First-principles data

According to PBEsol, AlGaN4Sc2 in Cm, #8 has a theoretical band gap of 0.94 eV.

At the PET-OMAD-S (machine-learned potential) level, Sr2Zn4TlIn in R-3m (remark: without LO-TO splitting) shows a highest phonon wavenumber at q = 0 (without LO–TO splitting) of 162 cm-1.

According to SevenNet-l3i5 (machine-learned potential), GeSc2SeTe3 in Imm2, #44 (-3.6% equibiaxial strain in (001)) has an average volume per atom of 27.1 Å³/atom.

According to PBEsol+D3(BJ), Al2AsSb in R3m, #160 (+3.6% [0001]/[1-100] shear strain) (remark: without LO-TO splitting) has a highest phonon wavenumber at q = 0 (without LO–TO splitting) of 371 cm-1.

According to HSE06, a sheet of ZrPtS2Se2 has a theoretical E_g (direct) of 1.718 eV.

At the optB86b-vdW level, niobium mononitride in P6_3mc, #186 shows an average volume per atom of 13.3 Å³/atom. Experiment gives NbN (Fm-3m) a volume of 10.52 Å³/atom (diffraction).

At the Stillinger-Weber (force field) level, SeTeZn2 in P3m1, #156 shows a wavenumber of the lowest-lying optical phonon at the Brillouin zone centre (negative if imaginary) of 76.22 cm-1.

According to r2SCAN, ZrCrN2 in P4/mmm has a N(E) within ~0.2 eV of E_F of 0.319 states/eV per atom, an average Fermi velocity of 6.089 10⁵ m/s, a spin polarization near E_F of 36.21 % and a maximum site-projected spin moment of 3.038 μ_B.

According to r2SCAN, Ni7O8Zn in Amm2, #38 has a maximum site-projected spin moment of 1.660 μ_B.

At the r2SCAN level, Ge2Se3Sn2Te in P4/mmm, #123 (at a pressure of 2 GPa) shows a (V − V_0)/V_0 of -3.410 %.

At the PET-OMat-S (machine-learned potential) level, C4NbTa3 in Pm-3m, #221 shows a wavenumber of the lowest-lying optical phonon at the Brillouin zone centre (negative if imaginary) of 139.5 cm-1.

According to PBE, H3ISr2 in P-3m1, #164 ([1-100] axis strained uniaxially by +2%) has an electron effective mass of 0.56 m_e.